Calculated properties

r2SCAN gives RbCr5Te4Se4 (space group C2/m) a density of 5.50 g/cm³, a formation energy with respect to competing phases of 19 meV/atom and an E_coh per atom of 3.42 eV per atom.
PBE gives CsCuZrTe3 (space group Cmcm) a ΔEf of -0.82 eV per atom.
r2SCAN gives Zr5FePt3 (space group P6_3/mcm) a ΔEf of -0.72 eV per atom.
PBE predicts that Sr2InTaO6 (space group P21/c) has a density of 6.83 g/cm³, a formation energy with respect to competing phases of -26 meV/atom and an E_coh per atom of 5.92 eV per atom.
r2SCAN gives Si2O3F2 (space group Fdd2) an ε∞ (r2SCAN) of 1.96.
r2SCAN predicts that MgAu2Sn3Bi3 (space group R3m) has a formation energy with respect to competing phases of 73 meV/atom and a DOS(EF) of 0.30 per eV per atom.
r²SCAN+U gives CdFeF4 (space group P2/c) a largest local moment of 3.45 μ_B, a magnetization of 0.00 T and an energetic preference for ferromagnetism over the lowest-lying alternative ordering of -2.4 meV per magnetic atom.
PBE gives CeGa2 (space group Imma) a largest local moment of 0.78 μ_B, a magnetization of 0.17 T, a magnitude of the spin polarisation of the Fermi-level density of states of 71 % and an energetic preference for ferromagnetism over the lowest-lying alternative ordering of 5 meV per magnetic atom. When CeGa2 (P6/mmm) is measured, the saturation moment per atom is 0.4667 μB.
r²SCAN+rVV10 gives CuTaO2I2 (space group Cmcm) a ΔEf of -1.63 eV per atom.
r2SCAN gives Cu3O4 (space group Fm-3m) (without spin polarization) a ΔEf of -0.49 eV per atom.
HSE06 predicts that Li2SnN2 (space group P-3m1) has a calculated minimum direct energy gap of 3.51 eV.
HSE06 gives monoclinic Cu2SiS3 a calculated energy gap of 2.46 eV. Measurements on it find a band gap of 2.56 eV (powder).
HSE06 predicts that Ir4Se3Br6 (space group P1) has a calculated energy gap of 1.96 eV.
PBE predicts that CrCoB (space group Pnma) has a density of 7.47 g/cm³, a formation energy with respect to competing phases of 23 meV/atom, an E_coh per atom of 5.46 eV per atom and a DOS(EF) of 0.54 per eV per atom.
HSE06 predicts that PdPt2Cl6 (space group C2/m) has a calculated energy gap of 1.99 eV.
PBE predicts that Si3(BO3)4 (space group P-43m) has a ΔEf of -2.50 eV per atom.
r2SCAN predicts that Lu3PS3 (space group Pmmm) has an atomic volume of 23.0 A^3/atom.
r²SCAN+rVV10 gives LaLuS3 (space group Cmcm) a ΔE for S(s) release of 2.95 eV per atom and a first-step mass loss due to S release of 2.8 %.
r²SCAN+U predicts that Cs5Co2F12 (space group R3m) (remark: the magnetic order is undecided) has a largest local moment of 0.91 μ_B, a magnetization of 0.03 T and an energetic preference for ferromagnetism over the lowest-lying alternative ordering of 0.0 meV per magnetic atom.
r²SCAN+rVV10 predicts that ScHfN2Cl (space group P3m1) has an atomic volume of 15.0 A^3/atom.
r2SCAN gives KAuO2 (space group Cmce) a density of 6.76 g/cm³, a formation energy with respect to competing phases of -122 meV/atom and an E_coh per atom of 3.41 eV per atom. Measurements on KAuO2 (Pmmm) find a density of 7.06 g/cm³ (X-ray powder diffraction).
r²SCAN+rVV10 predicts that KTbS2 (space group R-3m) has an atomic volume of 25.6 A^3/atom. As measured, it has a volume of 25.94 Å³/atom (295 K, diffraction).
r²SCAN+D4 predicts that PBrCl8 (space group Imm2) has a net magnetization of 0.00 Bohr magnetons per atom.
r²SCAN+U predicts that Cs5Co3O8 (space group I-4) has a density of 4.75 g/cm³.
r²SCAN+U predicts that BaFe2O4 (space group C2) has a net magnetization of 0.00 Bohr magnetons per atom.
r2SCAN predicts that LuHf2TaO8 (space group P1) has a density of 9.82 g/cm³, a formation energy with respect to competing phases of 29 meV/atom and an E_coh per atom of 7.61 eV per atom.
r2SCAN predicts that Hf2Te (space group P63/mmc) has an atomic volume of 23.5 A^3/atom.
PBE predicts that LaPdHTe (space group P3m1) has a ΔEf of -0.99 eV per atom.
r2SCAN predicts that CsTl4F5 (space group I-4) has a calculated minimum direct energy gap of 3.62 eV.
r²SCAN+rVV10 gives RbMo3Te3 (space group P6_3/m) a ΔEf of -0.59 eV per atom.
r²SCAN+rVV10 predicts that As4TeSe5 (space group Cm) has a ΔEf of -0.08 eV per atom.
PBE predicts that Sc3V2Si3 (space group P6_3/mcm) has a density of 4.07 g/cm³, a formation energy with respect to competing phases of 26 meV/atom, an E_coh per atom of 5.28 eV per atom and a DOS(EF) of 0.69 per eV per atom.